DFT results

[r2SCAN0] bismuthinite (Bi2S3) (space group Pnma): volume = 26.0 Å^3/atom; vs measured: volume = 25.35 Å³/atom (diffraction)
[GGA-PBE] hexagonal Th-Rh compound Th7Rh3 (space group P63mc): volume = 27.6 Å^3/atom; vs measured: volume = 27.40 Å³/atom (diffraction)
[r²SCAN] α-bismuth trioxide (space group P21/c): volume = 16.7 Å^3/atom; vs measured: volume = 16.47 Å³/atom (diffraction)
[AM05] hexagonal lutetium germanide Lu5Ge3 (space group P63/mcm): volume = 22.3 Å^3/atom